Computed values

HfWN2 [P-6]; LAK; cell volume per atom 11.8 Å³/atom
Ga3FeY [P4/mmm]; PBE; cell volume per atom 17.2 Å³/atom
Sn2PbC3 [P3m1], under uniaxial strain of -3% in the [0001] direction; PBE+D3; cell volume per atom 16.7 Å³/atom
Zr2PbCaO6 [Amm2], at 4 gigapascals; PBEsol; harmonic average of the effective mass of holes over crystal directions 0.586 mₑ
Nb2TaC3 [P-6m2], under biaxial strain of -1.2% in the (0001) plane; PET-MAD-S 1.6 (machine-learned potential); cell volume per atom 12.8 Å³/atom
PbSiCSn [P3m1]; r2SCAN (remark: doubtful: it includes the strain energy of another functional's geometry); ΔEf 0.49 eV atom⁻¹
CuAu-ordered Ga2PAs [P-4m2]; HSE06; theoretical band gap 1.70 eV; vs observed: Ga2PAs (alloy, F-43m): band gap 2.0 eV (300 K)
GeZrS3O [Amm2]; PBE; cell volume per atom 19.0 Å³/atom